Task: estimate the r2SCAN result for an arsenic-on-tin substitution (As_Sn) in cubic barium stannate [No. 221] (1 in 7).
Answer: cell length a 4.121 angstrom, average distance from the impurity site to the 6 nearest atoms 1.950 angstrom and per-atom volume change ΔV/V_0 -0.748 %

Q: What does r2SCAN give for an antimony-on-iridium substitution (Sb_Ir) (site 1 of 2) in Ir2Si [No. 62] (1 in 16)?
A: The cell length a is 5.389 angstrom, the unit-cell edge length b is 3.988 angstrom, the lattice constant c is 7.726 angstrom, the average distance from the impurity site to the 13 nearest atoms is 2.809 angstrom and the per-atom volume change ΔV/V_0 is 2.873 %.

Q: What does HSE06 give for Ba5Nb4O15 [P-3m1]?
A: The cell length a is 5.788 angstrom, the lattice constant c is 11.81 angstrom, the ρ_calc is 6.293 g/cc, the mean distance to the closest neighbouring atom is 2.086 angstrom and the average distance d_avg from Ba to the 12 nearest atoms is 2.911 angstrom.
Experiment gives it a = 5.79, c = 11.794 Å (powder XRD).

Q: What does r2SCAN give for a copper-on-chromium substitution (Cu_Cr) in CrW2V5 [No. 139] (1 in 4)?
A: The cell length a is 4.270 angstrom, the lattice constant c is 11.97 angstrom, the average distance from the impurity site to the 8 nearest atoms is 2.625 angstrom and the per-atom volume change ΔV/V_0 is 0.261 %.